Calculated properties

* BaCoO2 (space group P3121, No. 152), bands: r2scan: constrained RPA (on r²SCAN's bands without spin) cRPA Hubbard U for the frontier d bands 4.8 eV, constrained-RPA Hund's rule coupling in the frontier d manifold 0.49 eV, frontier d-band interaction-to-bandwidth ratio U/W (cRPA) 2.00, interionic electron-transfer cost normalised to the hopping-induced spread of the orbitals 2.53
* orthorhombic YMnO3 (space group Pnma): r²SCAN+U crystal density 5.60 g/cc; vs measured: YMnO3 (hexagonal, P63cm): density 5.14 g/cm³ (single crystal)
* CsHfF5 (space group C2/m, No. 12): DFT-r2SCAN shear modulus G 16 GPa, modulus of elasticity 39 GPa
* LaOs2Al2 (space group I4/mmm, No. 139): DFT-r2SCAN atomic volume 19 Å3/atom
* SrBeP4O12 (space group C2, No. 5): DFT-HSE06 atomic volume 16 Å3/atom
* GdTa2Ge2 (space group I4/mmm, No. 139): DFT-r2SCAN largest atom-resolved magnetic moment 7.12 μB, μ_0M_s 0.85 T, spin polarization ratio at the Fermi energy (absolute value) 24 %, E(lowest non-FM order) − E(FM) 13 meV per magnetic atom
* VRe (space group Pm-3m, No. 221): DFT-r2SCAN net magnetization 0.0 μ_B/atom
* fluorite-type UN2: DFT-r2SCAN heat of formation -1.6 eV per atom
* Mn3Fe2O2F8 (space group Pnnm, No. 58): r²SCAN+U largest atom-resolved magnetic moment 4.25 μB, μ_0M_s 0.00 T, E(lowest non-FM order) − E(FM) -103 meV per magnetic atom
* Cr2MnFeP4 (space group Cc, No. 9): DFT-r2SCAN heat of formation -0.5 eV per atom
* CdPbPo2 (space group P212121): r²SCAN+rVV10 K0 27 GPa
* Ti6Os2Zn (space group Fmmm, No. 69): r²SCAN+rVV10 calculated band gap Eg 0.0 eV
* Cs3As (space group I4/m, No. 87): r²SCAN+rVV10 atomic volume 57 Å3/atom; vs measured: Cs3As (P63cm): volume 46.77 Å³/atom (293 K, diffraction)
* Ra2BaWO6 (space group R-3, No. 148): DFT-r2SCAN crystal density 8.23 g/cc, ΔE vs. competing phases -13 meV/atom, E_coh per atom 5.85 eV per atom
* Li2ZnB2O5 (space group Cm): DFT-r2SCAN heat of formation -2.3 eV per atom
* Tl2CdSnTe4 (space group I-42m): DFT-HSE06 calculated direct gap Eg^dir 1.12 eV, crystal density 7.03 g/cc, ΔE vs. competing phases -23 meV/atom
* Sn3Ge2Br8 (space group R-3m, No. 166): r²SCAN+rVV10 net magnetization 0.0 μ_B/atom
* PrP (space group Fm-3m): DFT-PBE heat of formation -1.5 eV per atom
* Ti2TcSi (space group Fm-3m, No. 225): DFT-r2SCAN crystal density 6.36 g/cc, ΔE vs. competing phases 209 meV/atom, E_coh per atom 5.62 eV per atom, electronic density of states at the Fermi level N(EF) 0.90 per eV per atom
* Cs2CoMn2S4 (space group I-42d): DFT-r2SCAN atomic volume 26 Å3/atom
* Ca2Zr5O12 (space group P1, No. 1): DFT-r2SCAN atomic volume 13 Å3/atom
* CuNiCl3 (space group Cmc21): r²SCAN+U crystal density 3.91 g/cc, ΔE vs. competing phases 97 meV/atom
* cubic GeTe: r²SCAN+rVV10 K0 54 GPa; vs measured: GeTe (R3m): bulk modulus 36.7 GPa (resonant ultrasound spectroscopy at room temperature)
* NbO2 (space group P21/c, No. 14): r²SCAN+rVV10 crystal density 6.42 g/cc, ΔE vs. competing phases 39 meV/atom, E_coh per atom 6.96 eV per atom, electronic density of states at the Fermi level N(EF) 0.07 per eV per atom; vs measured: NbO2 (I41/a): density 5.9 g/cm³ (X-ray); NbO2 (tetragonal, I41/a): cohesive energy 6.9272 eV per atom (0 K)